Simulation summary

Within r²SCAN+SOC, the orthorhombic Pu (010) surface (Fddd, no. 70) (t$_{film}$ = 6.9 Å) is found to have a vacuum work function of 3.17 eV.

Within r2SCAN meta-GGA, the rhombohedral V$_2$NbC$_2$ (11$\bar{2}$0) surface (R$\bar{3}$m, no. 166) (t$_{film}$ = 10.5 Å) is found to have a surface energy of 3.26 J/m^2.

Within r²SCAN+rVV10, the monoclinic CoPS (110) surface (P2$_1$/c, no. 14) (t$_{film}$ = 11.3 Å) is found to have an E$_{vac}$ − E$_{CBM}$ of 4.92 eV.

the tetragonal Zn$_5$SeTe$_4$ (100) surface (I$\bar{4}$m2, no. 119) (t$_{film}$ = 8.5 Å) was studied in GGA-PBEsol, where its ionization potential (IP) equals 5.20 eV.

A Zr-for-Sc substitution (next to 2 Cu and 10 Ga) in monoclinic Ga$_9$Cu$_2$Sc$_3$ (C2/m, no. 12) (1/6 substitution) was studied in r2SCAN meta-GGA, where its DOS within ~0.4 eV of E$_F$ equals 0.309 states/eV per atom.

Within r2SCAN meta-GGA, Fe substituting for Rh in VRh2Ga (I4/mmm) (1 in 16) is found to have a DOS within ~0.4 eV of E$_F$ of 0.609 states/eV per atom, a spin polarization near the Fermi level of 13.92 %, a total magnetization of the cell of 4.407 μ_B and a maximum site-projected spin moment of 2.364 μ_B.

monoclinic AlBa$_2$ (C2/m, no. 12) was studied in r2SCAN meta-GGA, where its volume equals 49.5 A^3/atom.

Within HSE06 hybrid DFT, rhombohedral SnPbPo$_2$ (R$\bar{3}$m, no. 166) is found to have a unit-cell edge length a of 4.642 angstrom, a c lattice constant of 22.79 angstrom, a mass per unit volume of 8.711 g cm⁻³, an average distance from each atom to its closest neighbor of 3.269 angstrom and a min. internuclear distance of 3.253 angstrom.

A (110) film of Sr3CaZn2 (about 8 Å thick) was studied in GGA-PBEsol, where its DOS within ~0.2 eV of E$_F$ equals 0.946 states/eV per atom.

Within GGA-PBEsol, rhombohedral BiSr$_2$SbO$_6$ (R3, no. 146) is found to have a static dielectric constant of 17.9.

the orthorhombic PtCo$_5$Mn$_6$ (001) surface (Immm, no. 71) (t$_{film}$ = 12.1 Å) was studied in HSE06 hybrid DFT (remark: doubtful: the cells may be in different spin or electronic states, so their differences needn't come from the stated change), where its magnetization M equals 2.63 μB per atom.

Within HSE06 hybrid DFT, orthorhombic Ga$_2$Te$_5$ (Cmc2$_1$, no. 36) is found to have a computed energy gap of 1.25 eV. In the lab, Ga2Te5 (I4/m) shows a smallest direct gap of 1.36 eV (film, optical absorption corrected for scattering).

Within GGA-PBEsol, tetragonal NiSO (P4/nmm, no. 129) is found to have a unit-cell edge length a of 3.602 angstrom, a c lattice constant of 5.779 angstrom, a mass per unit volume of 4.728 g cm⁻³, an average distance from each atom to its closest neighbor of 2.000 angstrom and an avg. NN distance (S) of 2.205 angstrom.

the rhombohedral InZnAsSe (11$\bar{2}$0) surface (R3m, no. 160) (t$_{film}$ = 12.5 Å) was studied in HISS, where its ionization potential (IP) equals 5.91 eV.

the monoclinic TiZrN (001) surface (C2/m, no. 12) (t$_{film}$ = 9.9 Å) was studied in r²SCAN+SOC (remark: doubtful: it includes the strain energy of another functional's geometry), where its surface energy equals 1.84 J/m^2.

Within r2SCAN meta-GGA, a (110) film of HfPd2Sn (about 9 Å thick, with Zr for the outermost Hf) is found to have a DOS within ~0.2 eV of E$_F$ of 0.586 states/eV per atom.

A Cd-for-Au substitution in hexagonal CuAuBa (P$\bar{6}$m2, no. 187) (1/8 substitution) was studied in r2SCAN meta-GGA (remark: doubtful), where its ΔE$_{sub}$ equals 1.06 eV.

TiBiAl2O6 (R3) was studied in GGA-PBEsol, where its DOS within ~0.4 eV of E$_F$ equals 0.377 states/eV per atom, its spin polarization near the Fermi level equals 92.60 % and its maximum site-projected spin moment equals 0.705 μ_B.

Within MACE-MPA-0 (machine-learned potential), orthorhombic MgBa$_3$Ge$_2$ (Ibam, no. 72) is found to have a volume of 36.4 A^3/atom.

Within rVV10, triclinic VS$_2$N$_3$Cl$_2$ (P$\bar{1}$, no. 2) is found to have a computed largest gap near E$_F$ of 0.677 eV and a computed E$_{LUMO}$ − E$_{HOMO}$ of 0.677 eV.

The (001) surface of Pb7Se6Te (C2/m) (9.6 Å film) was studied in MVS, where its ionization potential (IP) equals 4.67 eV.

A Hg-for-In substitution (site 3 of 5) in monoclinic In$_5$N$_3$P$_2$ (Cm, no. 8) (1/15 substitution) was studied in r2SCAN meta-GGA, where its DOS within ~0.4 eV of E$_F$ equals 0.118 states/eV per atom.

Within HISS, the (100) surface of PbO (P212121) (7.9 Å film) is found to have an E$_{vac}$ − E$_{CBM}$ of 2.50 eV.

tetragonal Ir$_4$CaSi$_2$ (P4$_2$/mnm, no. 136) was studied in PET-OMat-S (machine-learned potential) (remark: without LO-TO splitting), where its highest phonon wavenumber at q = 0 (without LO–TO splitting) equals 379 cm^-1.